Simulation summary

Formula	Symmetry	System	Method	Remark	Result	lab value
rhombohedral LaIr2PdAl4 intermetallic	R-3m, rhombohedral	-	PET-OMAD-S (machine-learned potential)	-	formation energy -0.79 eV atom⁻¹	-
tetragonal BrCl3Rb4	I4/mmm, tetragonal	Te_{Cl} center (site 1 of 2), 1/15 substitution	DD-r2SCANH	doubtful: differences from other cells or methods may come from unequal k-meshes, smearings or other settings	largest local magnetic moment (spin contribution) 0.588 μB	-
monoclinic CS5Ta4	C2/m, monoclinic	-	GGA-PBEsol	-	density of states N(E) averaged over approximately EF ± 0.2 eV 0.193 states/eV per atom	-
cubic yttrium hexaboride (YB6)	Pm-3m, cubic	In_{Y} center, 1/8 substitution	GGA-PBEsol	-	substitution energy 4.00 eV	-
orthorhombic lanthanum tin oxide (La5Sn3O)	Fmmm, orthorhombic	-	GGA-PBEsol	-	density of states N(E) averaged over approximately EF ± 0.4 eV 0.838 states/eV per atom	-
Sc8P2TeSeS4	C2/m	-	r2SCAN meta-GGA	-	volumetric mass density 4.032 g cm⁻³; ⟨dNN⟩ 2.640 angstrom; unit-cell parameter a 13.14 angstrom; unit cell dimension b 7.591 angstrom; c-axis lattice parameter 7.623 angstrom; cell angle beta (conventional cell) 125.0 °	-
rhombohedral niobium gold carbide (Nb2AuC)	R3m, rhombohedral	(11-20) surface plane, 7.8 Å thick film	r2SCAN meta-GGA	-	⟨dNN⟩ 2.290 angstrom; distance between the top and bottom atomic planes of the slab 6.180 angstrom; minimum nearest-neighbour distance 2.050 angstrom	-
tetragonal WPtNi2 intermetallic	I-4m2, tetragonal	(100) surface plane, 3.6 Å thick film	vdW-DF3-opt1	-	vacuum work function 5.34 eV	-
orthorhombic Co2Ge2Ru4Si	Amm2, orthorhombic	-	GGA-PBEsol	-	formation energy -0.14 eV atom⁻¹	-
rhombohedral BiSiTe3	R-3, rhombohedral	2D sheet, 1-layer	sX-LDA	-	calculated minimum vertical band gap 2.077 eV	bulk BiSiTe3 (R-3): band gap = 0.25 eV (infrared absorption edge)
SrCaPd2O6	Amm2	-	r2SCAN meta-GGA	-	hole conductivity effective mass (directional harmonic mean) 2.223 m0; polycrystalline shear modulus in the Voigt-Reuss-Hill approximation 77.92 GPa; VRH Young's modulus 200.3 GPa; ΔH_mix relative to CaPdO3 (Cmcm) and SrPdO3 (Cmcm) 6.828 meV atom⁻¹; VRH Poisson's ratio 0.285; polycrystalline P-wave velocity 6.500 km/s	-
monoclinic Ag4Cu intermetallic	C2/m, monoclinic	(001) surface plane, 11.4 Å thick film	HSE06 hybrid DFT	-	density of states N(E) averaged over approximately EF ± 0.2 eV 0.233 states/eV per atom	-
Sc4Ag2CuAl	R-3m	neutral Ag-on-Sc antisite (8-fold site), 32-atom cell, from the pure elements	HSE06 hybrid DFT	doubtful: it includes the strain energy of another functional's geometry	formation enthalpy 0.91 eV	-
orthorhombic Ca3In3Sn2 intermetallic	Cmcm, orthorhombic	-	r2SCAN meta-GGA	-	density of states N(E) averaged over approximately EF ± 0.4 eV 0.469 states/eV per atom	-
Se3TeW2	-	S_{Se} center (site 1 of 3) in a sheet, 8.33% S doping	HSE06 hybrid DFT	doubtful	electron affinity (EA) 5.15 eV	-
tetragonal silver indium sulfide	-	Mo_{In} center, 1/8 substitution	mTASK	-	total spin moment per cell 1 μB; largest local magnetic moment (spin contribution) 0.862 μB	-